Computed values

| Compound | Symmetry | Case | Method | Remark | Result | observed |
|---|---|---|---|---|---|---|
| tetragonal Y₃Ir₂Au | P4/mmm | - | MACE-MPA-0 (machine-learned potential) | - | bulk modulus 108 GPa | - |
| cubic HfPtSi | F4̄3m | under uniaxial strain of +2% in the [001] direction | r²SCAN | - | energy relative to the unstrained cell 3.379 meV/atom; uniaxial stress, positive in tension 2.917 GPa | - |
| hexagonal Ti₃Ir₂NiGa₃ | P6̄2m | - | r2SCAN+rVV10 | - | energy of formation -0.83 eV per atom | - |
| cubic K₂TiTeO₆ | Fm3̄m | - | GGA-PBEsol | doubtful: two programs disagree under PBEsol | static permittivity 37.2 | - |
| trigonal Hg₃SSe₂ | P3m1 | - | MACE-MPA-0 (machine-learned potential) | - | energy of formation -0.18 eV per atom | - |
| hexagonal vanadium(II) selenide | P6₃/mmc | under uniaxial strain of +1% in the [0001] direction | r2SCAN-L | not the ground state | volume 19.0 Å³ per atom | unstrained VSe (P63/mmc): volume 16.59 Å³/atom (diffraction) |
| monoclinic ordered AuIn₀.₅Al₀.₅SSe | C2 | - | GGA-PBEsol | - | energy of formation -0.40 eV per atom | - |
| Ga2AlNP2 | I-4m2 | +3% uniaxial strain along [001], other dimensions held | DFT-LDA | - | theoretical band gap 0.40 eV | - |
| orthorhombic BiSF | Pnma | - | DFT-LDA | - | energy of formation -1.34 eV per atom | - |
| cubic LiHfPdAl | F4̄3m | - | r²SCAN | - | volume 15.5 Å³ per atom | - |
| InGa3As4 | Pmm2 | +0.5% biaxial strain in the (010) plane | DFT-LDA | - | energy relative to the unstrained cell 0.546 meV/atom; mean in-plane stress, positive in tension 0.719 GPa | - |
| triclinic AsTeS₂ | P1 | - | rVV10 | - | lowest optical phonon at the zone centre (negative if imaginary) 41.42 cm⁻¹ | - |
| orthorhombic MgZnGeO₄ | Cmc2₁ | - | GGA-PBEsol | - | volume 9.6 Å³ per atom | - |
| SrCaO2 | R-3m | - | GGA-PBEsol | - | energy of formation -2.92 eV per atom | - |
| monoclinic TaNb₂Se₆H₃ | Cm | - | HSE06+D3(BJ) | - | lowest optical phonon at the zone centre (negative if imaginary) 129.9 cm⁻¹ | - |
| orthorhombic Al₂SiO₅ | Cmcm | - | MACE-MPA-0 (machine-learned potential) | - | volume 9.5 Å³ per atom | Al2SiO5 (P-1): volume 9.14 Å³/atom (diffraction) |